crystal & space group & functional & volume [Å³/atom] & observed \\
\hline
rhombohedral LiNbO3 & R3c & optB86b-vdW & 10.6 & volume = 10.62 Å³/atom (293 K, diffraction) \\